stishovite (SiO2) (P42/mnm, No. 136) by DFT (LDA) → elastic constant C33 742.1 GPa, elastic constant C44 252.0 GPa, Poisson's ratio (Voigt–Reuss–Hill average) 0.215, longitudinal sound velocity vl (polycrystalline) 11.86 km/s, transverse acoustic velocity vT in polycrystalline form 7.144 km/s, Debye temperature (elastic) 1190 K; vs experiment: C33 = 762 GPa (single crystal, Brillouin scattering), C44 = 252 GPa (stishovite (rutile structure), 298 K), Poisson's ratio = 0.217 (stishovite, 298 K, isotropic aggregate average from single-crystal elastic constants), longitudinal speed of sound = 11.9 km/s (stishovite), transverse speed of sound = 7.36 km/s (stishovite, 298 K, isotropic average from elastic moduli), Debye temperature = 1152 K (stishovite, 298 K)
RhTe (P63/mmc) by DFT-PBEsol → elastic constant C33 239.6 GPa, elastic constant C44 35.74 GPa
CaSrSn2O6 (P4/mmm, No. 123) by DFT-PBE → elastic constant C33 283.1 GPa, elastic constant C44 70.57 GPa, Poisson's ratio (Voigt–Reuss–Hill average) 0.259, longitudinal sound velocity vl (polycrystalline) 6.758 km/s, transverse acoustic velocity vT in polycrystalline form 3.853 km/s, Debye temperature (elastic) 533.2 K
WMoO2S2 (P-6m2, No. 187) by PBE+D3(BJ) → elastic constant C33 60.41 GPa, elastic constant C44 10.88 GPa
CdZnSe2 (P3m1, No. 156) by vdW-DF2 → elastic constant C33 78.10 GPa, elastic constant C44 13.07 GPa, Poisson's ratio (Voigt–Reuss–Hill average) 0.334, longitudinal sound velocity vl (polycrystalline) 3.622 km/s, transverse acoustic velocity vT in polycrystalline form 1.809 km/s, Debye temperature (elastic) 195.5 K
CuAu-ordered Ga2PAs (P-4m2) by DFT (LDA) → elastic constant C33 126.2 GPa, elastic constant C44 62.32 GPa, Poisson's ratio (Voigt–Reuss–Hill average) 0.241, HV (empirical estimate) 7.489 GPa, longitudinal sound velocity vl (polycrystalline) 5.496 km/s, transverse acoustic velocity vT in polycrystalline form 3.208 km/s
BaCa2PAs (P4mm, No. 99) by DFT-PBEsol → elastic constant C33 40.96 GPa, elastic constant C44 3.44 GPa, Poisson's ratio (Voigt–Reuss–Hill average) 0.362, longitudinal sound velocity vl (polycrystalline) 3.695 km/s, transverse acoustic velocity vT in polycrystalline form 1.716 km/s, Debye temperature (elastic) 175.4 K
TiTaCoAl5 (P4/mmm, No. 123) by DFT-PBE → elastic constant C33 222.8 GPa, elastic constant C44 93.27 GPa, Poisson's ratio (Voigt–Reuss–Hill average) 0.247, longitudinal sound velocity vl (polycrystalline) 6.377 km/s, transverse acoustic velocity vT in polycrystalline form 3.698 km/s, Debye temperature (elastic) 493.1 K
YTlO3 (R32, No. 155) by DFT-PBEsol → elastic constant C33 160.0 GPa, elastic constant C44 38.10 GPa, directionally averaged hole effective mass (harmonic mean) 1.926 m_e
r-BN (R3m, No. 160) by GFN1-xTB (tight binding) → elastic constant C33 10.53 GPa, elastic constant C44 0.44 GPa, Poisson's ratio (Voigt–Reuss–Hill average) 0.241; vs experiment: BN (F-43m): Poisson's ratio = 0.12 (single crystal, dense-aggregate value from single-crystal elastic constants)
2H-SiC (P63mc, No. 186) by DFT-PBEsol → elastic constant C33 542.7 GPa, elastic constant C44 148.6 GPa, Poisson's ratio (Voigt–Reuss–Hill average) 0.178, HV (empirical estimate) 27.60 GPa, longitudinal sound velocity vl (polycrystalline) 12.08 km/s, transverse acoustic velocity vT in polycrystalline form 7.561 km/s; vs experiment: SiC (4H, P63mc): Poisson's ratio = 0.14 (single crystal, 298 K); SiC (phase not stated): Knoop hardness = 2480 kgf/mm² (single crystal), longitudinal speed of sound = 11.7 km/s (ceramic, armour-grade tile, density 3.155 g/cm3, ultrasonic), transverse speed of sound = 7600 m/s (ceramic, 1.8% porosity)
ZnSe (P63mc), on the lattice of ZnS by DFT (LDA) → elastic constant C33 208.1 GPa, elastic constant C44 19.58 GPa